Simulation summary

RbSn2P3O12 (R-3), +1.6% uniaxial strain along [0001], other dimensions held | PET-MAD-S 1.6 (machine-learned potential) | energy relative to the unstrained cell 1.780 meV/atom | uniaxial stress, positive in tension 2.638 GPa
CuSnO₂ (#99) | optB88-vdW | bulk modulus 41 GPa
Mo2S3Se, sheet, +1% biaxial strain in its plane | PBEsol (remark: doubtful) | ionization energy 5.99 eV
TaWS₂Se₂, isolated sheet | PBEsol | density of states within about 0.2 eV of the Fermi level 0.379 states/eV per atom
Be2Zn3S4Se (R3m) | PBEsol | hole mass (harmonic mean over directions) 0.474 m_e
CsBa₂PBr₂ (#187) | LDA | elastic constant C33 50.69 GPa | elastic constant C44 16.08 GPa | Poisson's ratio (Hill average) 0.300 | longitudinal speed of sound in a polycrystal 3.165 km/s | transverse speed of sound in a polycrystal 1.690 km/s | elastic Debye temperature 169.2 K
In₂Co₃Ni₃C₂ (#115) | PBEsol | density of states within about 0.2 eV of the Fermi level 0.804 states/eV per atom | spin polarisation near the Fermi level -1.12 % | largest spin moment on one atom 0.124 μB
TiAlN₂ (#160) | PBE (remark: without LO-TO splitting) | top optical phonon 649 cm-1
Cs₃BiSbBr₉ (#156) | HSE06@PBE | calculated smallest direct gap 2.766 eV
cubic spinel zinc silicate | PBEsol | hole mass (harmonic mean over directions) 1.109 m_e
GeS (germanium monosulfide), isolated sheet | vdW-DF2 | mean in-plane Young's modulus of the sheet 45.37 N/m
Ta3Nb2C5 (R-3m), +0.5% biaxial strain in the (0001) plane | PET-MAD-S 1.6 (machine-learned potential) | energy relative to the unstrained cell 0.567 meV/atom | mean in-plane stress, positive in tension 1.646 GPa
SrBaHfTiO₆ (#123), lattice fixed to that of SrBaHfZrO₆ | PBEsol | mean electron mass 0.69 m_e
NbN (Fm-3m) | MACE-MPA-0 (machine-learned potential) (remark: without LO-TO splitting) | top optical phonon 363 cm-1
SnSi₃C₂Ge₂ (#8), -0.5% (001) biaxial strain | r2SCAN | volume 16.4 Å³/atom
Pb2TiSnO6 (Pmm2) | PBEsol | hole mass (harmonic mean over directions) 0.556 m_e
pyrochlore cadmium pyrotantalate, -1.5% (001) biaxial strain | HSE06@PBE | calculated smallest direct gap 4.125 eV
La₂Ni₄Zn₃Ge₃ (#191) | PBEsol | lattice constant a 5.281 Å | lattice constant c 7.960 Å | density 8.003 g/cm³ | mean distance to the nearest neighbour 2.593 Å | shortest distance from Zn to its first shell of neighbours 2.520 Å | longest distance from Zn to its first shell of neighbours 2.641 Å
LiAg₂ (#164) | PET-OMat-S (machine-learned potential) (remark: without LO-TO splitting) | top optical phonon 359 cm-1
HfZr₂N₃ (#8) | r2SCAN | energy of formation -1.89 eV/atom
Co₂PtNi₂ (#166) | r2SCAN+rVV10 (remark: doubtful: it includes the strain energy of another functional's geometry) | energy of formation 0.05 eV/atom
VMoBr₆ (#162) | HSE06 | largest spin moment on one atom 2.082 μB
V2NbMoO8 (Cmmm), +1.6% uniaxial strain along [001] | PBEsol | volume 10.6 Å³/atom
Sr2RuNbO6 (I4/m), -1.5% biaxial strain in the (001) plane, other dimensions held | PBEsol | density of states within about 0.2 eV of the Fermi level 0.326 states/eV per atom | spin polarisation near the Fermi level -71.36 % | largest spin moment on one atom 0.726 μB | energy relative to the unstrained cell 7.728 meV/atom | mean in-plane stress, positive in tension -6.925 GPa
TaW (#65), uniaxially strained by -1.5% along [001] | EAM (force field) | energy relative to the unstrained cell 3.427 meV/atom | uniaxial stress, positive in tension -4.332 GPa
In₃GaSe₃S (#156) | LDA | lowest optical phonon at the zone centre (negative if imaginary) 15.92 cm⁻¹
rock-salt LiBr (Fm-3m) | r2SCAN+SOC | volume 20.5 Å³/atom; vs measured: volume 20.81 Å³/atom (diffraction)
Y₂Ni₁₂As₇ (#174), +2% (0001) biaxial strain | PBEsol | density of states within about 0.4 eV of the Fermi level 0.635 states/eV per atom
SnSi₄C₅ (#160), +1% (10-10) biaxial strain | LDA | volume 11.4 Å³/atom
H4NF (P63mc) | revPBE+D3(BJ) | elastic constant C33 38.99 GPa | elastic constant C44 4.08 GPa | Poisson's ratio (Hill average) 0.429 | longitudinal speed of sound in a polycrystal 6.262 km/s | transverse speed of sound in a polycrystal 2.210 km/s | elastic Debye temperature 344.6 K
TlCdLaMoO6 (F-43m) | LDA | hole mass (harmonic mean over directions) 1.216 m_e
Si₅C₄Ge (#160) | r2SCAN+rVV10 | energy of formation -0.05 eV/atom